Calculated properties

| formula | symmetry | case | experiment | method | remark | theoretical VBM–CBM gap [eV] |
|---|---|---|---|---|---|---|
| Bi2Zn3 | Pn-3m | - | - | DFT (PBEsol) | - | 0.00 |
| diruthenium phosphide | Pnma | -0.5% biaxial strain parallel to (001) | - | DFT (PBE) | - | 0.00 |
| Ta3N5 | Cmcm | +1.6% biaxial strain in the (001) plane | - | DFT (PBE) | - | 1.25 |
| ordered Hg0.25Zn0.75S | P3m1 | - | - | mBJ | - | 1.91 |
| GaSc4Y3N8 | Pmmm | uniaxial strain ε = +2% along [100] | - | HSE06+D3(BJ)-ATM | - | 1.11 |
| cesium auride | Pm-3m | - | optical gap = 2.6 eV (CsCl type, 298 K) | r2SCAN meta-GGA | - | 1.31 |
| Al4PSb3 | Pmm2 | +2% biaxial strain in the (001) plane, other dimensions held | - | DFT (PBE) | - | 0.63 |
| InYN2 | I4_1/amd | - | - | BLYP | - | 1.12 |
| ordered WS1.5Se0.5 | - | free-standing 2D crystal | - | DFT (PBEsol) | - | 1.84 |
| SnCr2V | Fm-3m | - | - | r2SCAN meta-GGA | doubtful | 0.00 |
| Cd4SnS4Se | R3m | cell parameters taken from SnGe4S4Se | - | rev-vdW-DF2 | - | 0.00 |
| tetragonal germanium dioxide | - | +2% strain along [001], no Poisson relaxation | unstrained GeO2 (rutile, P42/mnm): band gap = 4.68 eV | DFT (PBE) | - | 0.57 |
| Ti2ZrPb3O9 | Cmmm | - | - | r2SCAN meta-GGA | - | 2.47 |
| SnSSe | - | free-standing 2D crystal | - | PBE+SOC | - | 0.83 |
| GaS | - | sheet, +4.8% biaxial strain in its plane | - | HSEsol | - | 2.14 |
| ordered AgCl0.6I0.4 | Immm | +3% biaxial strain parallel to (001) | - | HSE06@PBE | - | 1.77 |
| ordered Ge0.5Si0.5C | P3m1 | - | - | DFT-LDA | - | 2.17 |
| AgTaO3 | R-3c | - | - | HSEsol | - | 3.25 |
| cubic perovskite strontium titanate | - | - | band gap = 3.3 eV (perovskite) | GW (G0W0 from PBE) | - | 3.31 |
| SiGeO4 | Cmmm | - | - | DFT (PBEsol) | - | 3.12 |
| ordered CuIn0.5Al0.5O2 | P-3m1 | +1.6% biaxial strain parallel to (0001) | - | DFT (PBE) | - | 0.74 |
| ordered Hf0.5Ti0.5S2 | P-3m1 | +2.4% strain along [0001], no Poisson relaxation | - | GW (G0W0 from PBE) | - | 1.14 |
| BiScPb2O6 | P4/mmm | 6 GPa | - | r2SCAN meta-GGA | - | 0.40 |
| TiSO5 | Pnma | - | - | PBE0 | - | 4.32 |
| ScFeCl6 | - | sheet, +2% biaxial strain in its plane | - | HSE06 hybrid DFT | - | 3.15 |
| ScIn2Cu3O6 | P-3m1 | cell parameters taken from Cu3In2AlO6 | - | WC | - | 0.63 |
| NbP | P-6m2 | on the lattice of MoP | unstrained NbP (non-centrosymmetric tetragonal, I41md): band gap = 0 eV (metallic, no gap) | DFT (PBEsol) | - | 0.00 |
| AlB5N4P2 | P3m1 | - | - | rev-vdW-DF2 | - | 0.71 |
| MoZrSeSTe2 | P3m1 | - | - | PBEsol+SOC | - | 0.00 |
| PbLaLiP2 | Pmmm | -2.25% biaxial (001) strain at constant perpendicular cell length | - | vdW-DF-cx | - | 0.00 |
| SbS2F | P42/mmc | - | - | DFT (PBEsol) | - | 0.00 |
| ordered PbZnSe1.5Te0.5 | Pm | - | - | HSE06 hybrid DFT | - | 1.29 |